At the MS2 level, siderite (FeCO₃) shows a net magnetization of 0.00 Bohr magnetons per atom. According to r²SCAN+U+rVV10 with independent particles and G0W0's gap, where absorption reaches 1 per μm, orthorhombic CuGeO₃ (on the r2SCAN+U+rVV10 structure) (remark: by direct transitions alone, 0.40 eV above the indirect gap) has a calculated optical energy gap of 3.91 eV. In experiments on it, the band gap is 3.5 eV (orthorhombic chain germanate, optical absorption). According to revPBE, tetragonal Au₂LaGe₂ (I4/mmm) has a longitudinal elastic wave velocity of 3.45 km s⁻¹, a transverse sound velocity of 1.71 km s⁻¹ and a Debye temperature of 203 K. According to B3LYP, InTi₂C MAX phase has a bulk elastic modulus of 131 GPa. Measurements on it find a bulk modulus of 148 GPa (211 MAX phase, hexagonal, powder, 300 K, high-pressure synchrotron XRD in DAC). According to SCAN, cotunnite (PbCl₂) has a lattice parameter a of 7.637 angstrom, a b-axis lattice constant of 4.532 angstrom and a unit-cell parameter c of 9.152 angstrom. In the lab, it shows a = 7.605 Å (compiled crystal data, on the paper's own axes). According to revPBE, GdB6 (Pm-3m) has a lattice parameter a of 4.135 angstrom. When GdB6 (Pm-3m) is measured, a = 4.12 Å (D2_1 (CaB6 type)). At the G0W0@r²SCAN, plus r²SCAN's shift by spin-orbit coupling level, wolframite-type WMgO₄ (on the r2SCAN structure) shows a calculated band gap of 5.39 eV. Measurements on WMgO4 (P2/c) find a band gap of 4.06 eV (wolframite, monoclinic). At the B3LYP level, tetragonal ZnNa₂Ge₂Se₆ (I4/mcm) shows a calculated band gap of 2.79 eV. In experiments on ZnNa2Ge2Se6 (tetragonal), the band gap is 2.36 eV.